DFT results

We ran BLYP on V2CO [P-6m2] (remark: doubtful: it includes the strain energy of another functional's geometry) and found that its enthalpy of formation is -1.23 eV atom⁻¹.
When Zr4Nb2C3N3 [P-3m1] (+3.6% [11-20] uniaxial strain) is calculated with GGA-PBEsol, the cell length a is 3.227 Å, the unit cell dimension c is 15.59 Å, the crystallographic density Dx is 7.280 g cm⁻³, the average distance from each atom to its closest neighbor is 2.249 Å, the shortest C nearest-neighbour distance is 2.211 Å and the maximum distance from C to its first-shell neighbors is 2.315 Å.
When a freestanding sheet of Sn2NBr (εyy = +1.6%, other strain components zero, y in-plane and ⊥ shortest lattice vector) is calculated with GGA-PBE, the ionization energy is 5.43 eV.
We ran HSE06@PBE on Rb2GeS3 [C2/m] (biaxially strained by +3% in the (001) plane) and found that its computed energy band gap is 3.37 eV.
We ran GGA-PBE on Sc5Ga2N7 [C2/m] (remark: doubtful: it includes the strain energy of another functional's geometry) and found that its enthalpy of formation is -1.34 eV atom⁻¹.
We ran GGA-PBEsol on fluorite-type magnesium fluoride and found that its arithmetic mean of the Voigt and Reuss shear moduli is 36.68 GPa, its Hill-averaged Young's modulus is 99.40 GPa, its single-crystal elastic constant C11 is 281.8 GPa, its single-crystal elastic constant C12 is 30.26 GPa and its VRH Poisson's ratio is 0.355. Experiment gives MgF2 (P42/mnm) a shear modulus of 53.9 GPa, a Young's modulus of 138 GPa (298 K) and a Poisson's ratio of 0.269.
When intermetallic ZrAg [Pm-3m] is calculated with MEAM (force field), the bulk modulus K is 108 GPa.
We ran r2SCAN+D3(BJ) on Mo2VReS8 (molybdenum vanadium rhenium sulfide) [Pmm2] and found that its computed energy band gap is 0.00 eV.
When nickel monosilicide [Pmmn] is calculated with GGA-PBEsol, the enthalpy of formation is -0.55 eV atom⁻¹. As measured, NiSi (Pnma) has a formation enthalpy of -85.9 kJ/mol.
When Pb3SnC2 [P-3m1] is calculated with r2SCAN meta-GGA, the crystallographic density Dx is 8.386 g cm⁻³, the average distance from each atom to its closest neighbor is 2.114 Å, the cell length a is 6.903 Å, the unit cell dimension c is 7.335 Å and the mean distance d_avg of the 2 nearest atoms from the Pb site is 2.446 Å.
When β-NaFeO2-type magnesium silicon nitride ([010]–[001] shear strain: +6.75%) is calculated with PET-OMat-S (machine-learned potential), the strain energy per atom is 19.04 meV/atom and the shearing stress is 8.243 GPa.
When Nb2AsP [Pc] (+1.5% [001] uniaxial strain) is calculated with GGA-PBEsol, the strain energy per atom is 2.513 meV/atom and the uniaxial stress (tension positive) is 3.215 GPa.
When Ge3Si [R3m] (biaxially strained by -3% in the (10-10) plane) is calculated with PW91, the strain energy per atom is 21.20 meV/atom and the half-trace of the in-plane stress tensor (compression negative) is -5.119 GPa.
We ran GGA-PBE on FeCoB2 (iron cobalt boride) [Imma] (remark: doubtful: it includes the strain energy of another functional's geometry) and found that its enthalpy of formation is -0.35 eV atom⁻¹.
When orthorhombic lanthanum chromite is calculated with r2SCAN meta-GGA, the net spin moment is 0.00 Bohr magnetons per atom.
We ran SCAN on Cs2Au2I3Cl3 [Fmm2] and found that its computed energy band gap is 1.26 eV.
When TaSi5C6 [P3m1] is calculated with r2SCAN+rVV10, the DOS within ~0.4 eV of EF is 0.180 states/eV per atom.
When TaWN2 [P3m1] (+1.6% biaxial strain in the (0001) plane, other dimensions held) is calculated with r2SCAN+rVV10, the DOS within ~0.2 eV of EF is 0.592 states/eV per atom.
When InN [F-43m] (+2% uniaxial strain along [111], other dimensions held) is calculated with DFT-LDA, the lowest zone-center optical phonon frequency (negative if imaginary) is 451.7 cm⁻¹.
We ran PBE0@PBE on vacancy-ordered double perovskite Rb2TeCl6 [Fm-3m] and found that its computed min. direct gap is 4.311 eV.
We ran non-SCC DFTB (tight binding) on SiO2 [I-4m2] (-1.5% biaxial strain in the (100) plane) and found that its volume is 19.6 Å^3/atom. As measured, unstrained SiO2 (P3121) has a volume of 12.62 Å³/atom (diffraction).
When a sheet of MoSSe (+1% biaxial strain in its plane) is calculated with vdW-DF-cx, the electron effective mass m* is 0.52 m0.
We ran DFT-LDA on Sc2CCl2 [P-3m1] (fixed Ti2CCl2 cell) and found that its computed min. direct gap is 0.659 eV.
When intermetallic TiMo [Cmmm] is calculated with GGA-PBE, the DOS within ~0.2 eV of EF is 1.218 states/eV per atom and the Fermi-surface average of vF is 4.371 10⁵ m/s.